Calculated properties

- Pd-Fe compound Pd₃Fe [No. 12]: EAM (force field) volume 14.0 Å³/atom
- B20 MnSi: rev-vdW-DF2 volume 11.4 Å³/atom; vs measured: volume 11.84 Å³/atom (diffraction)
- ZrMoN2 [R-3m]: r²SCAN density of states within about 0.2 eV of the Fermi level 0.514 states/eV per atom, mean Fermi velocity 4.823 10⁵ m/s
- Ga₂TeS [No. 166]: GGA-PBEsol volume 20.8 Å³/atom
- NiCo2Al2 [P3m1]: DFT-LDA density of states within about 0.2 eV of the Fermi level 1.243 states/eV per atom, spin polarisation near the Fermi level -49.63 %
- Hf₂SSeTe₂ [No. 8], -1% equibiaxial strain in (100): PBE+D3(BJ) lattice constant a 26.41 Å, lattice constant b 3.724 Å, lattice constant c 6.459 Å, density 7.753 g/cm³, mean distance to the nearest neighbour 2.663 Å, shortest distance from Hf to its first shell of neighbours 2.515 Å
- GaI₃O₉ [No. 173], +3.6% equibiaxial strain in (0001): GGA-PBE energy relative to the unstrained cell 6.764 meV/atom, mean in-plane stress, positive in tension 2.110 GPa
- InPS₄ [No. 82], P = 4 GPa: GGA-PBE calculated smallest direct gap 2.449 eV; vs measured: InPS4 (I-4) at ambient pressure: band gap 3.44 eV
- AgAsSe₂ [No. 166]: PET-MAD-S 1.6 (machine-learned potential) volume 21.5 Å³/atom; vs measured: volume 22.54 Å³/atom (diffraction)
- Ba2YCu3O8 [P4/mmm], -3% biaxial strain in the (001) plane, other dimensions held: SevenNet-l3i5 (machine-learned potential) energy relative to the unstrained cell 26.28 meV/atom, mean in-plane stress, positive in tension -11.79 GPa
- Mg2Ni2Sn [P4/mbm]: GGA-PBEsol density of states within about 0.2 eV of the Fermi level 0.610 states/eV per atom
- MoRuN₂ (molybdenum ruthenium nitride) [No. 194]: PET-OMat-S (machine-learned potential) volume 10.0 Å³/atom
- wurtzite AlN [No. 186], P = 3 GPa: GW (G0W0@PBEsol) calculated smallest direct gap 5.739 eV; vs measured: AlN (adamantine, P63mc) at ambient pressure: band gap 6.2 eV (300 K)
- Ru-Ir-Co compound RuIrCo [No. 44], -0.8% strain applied along the [001] axis: GGA-PBE volume 13.0 Å³/atom
- fcc Ru: GFN1-xTB (tight binding) volume 14.0 Å³/atom; vs measured: Ru (P63/mmc): volume 13.55 Å³/atom (diffraction)
- CsTlBr₃ (cesium thallium bromide) [No. 221], uniaxial strain ∥ [110]: +3%, transverse dimensions constant: PBE+D4 calculated band gap 0.00 eV